ZrPbGeSiO8 [P2] by mBJ -> average electron effective mass 0.49 m₀
TiZrO4 [Pmmn] by GGA-PBE -> average volume per atom 10.9 Å³ per atom
rock-salt silver chloride [Fm-3m] by r2SCAN+D4 -> average volume per atom 20.9 Å³ per atom [lab value: volume 21.33 Å³/atom (diffraction)]
CdAl2Se2Te2 [Ama2], C2 order with 50% unlike pairs by optB88-vdW -> directionally averaged hole effective mass (harmonic mean) 0.294 m₀
In7AlN6Sb2 [Pm] by r2SCAN meta-GGA -> theoretical band gap 0.00 eV
tantalum pentoxide [Pmmn], +3% biaxial strain in the (100) plane, other dimensions held by GGA-PBEsol -> average electron effective mass 0.52 m₀
MgCuPI [P4/mmm] by RPBE+D3 -> DOS within ~0.2 eV of EF 0.622 states/eV per atom, average band velocity magnitude at EF 4.153 10⁵ m/s
CoNiAl2 [P2_1], -2% uniaxial strain along [100] by PET-OMat-S (machine-learned potential) -> total energy per atom referenced to zero strain 3.333 meV/atom, stress along the uniaxial loading direction (positive for tension) -4.387 GPa
Mg2CdZnO4 [P4/mmm], +1% biaxial strain in the (110) plane by GGA-PBE -> average volume per atom 11.3 Å³ per atom
ScYAl2O6 [P4/mmm] by MACE-MPA-0 (machine-learned potential) -> compression modulus 203 GPa
BaAl2ZrO6 [R32] by GGA-PBE -> lattice parameter along the a axis 5.401 Å, lattice parameter c 13.32 Å, mass density 5.603 g/cm^3, nearest-neighbor distance averaged over all atoms 2.017 Å, smallest first-neighbour distance of zirconium 2.073 Å, longest Zr bond length in the first coordination shell 2.073 Å
Mg4Sb2O [I4/mmm] by GGA-PBEsol -> formation energy per atom -1.02 eV/atom